Simulation summary

formula, space group, functional, result, observed
triclinic Ti3MgLa4O12, "P-1, #2", HSE06, computed minimum direct band gap 1.60 eV, -
monoclinic diantimony trioxide, "C2/m, #12", r2SCAN+rVV10, computed minimum direct band gap 2.31 eV; computed Eg (with SOC) 2.02 eV, "Sb2O3 (Fd-3m): optical gap 4.0 eV (roughly, for indirect transitions, at an unstated temperature, by optical measurements); Sb2O3 (orthorhombic, Pccn): optical gap 3.3 eV"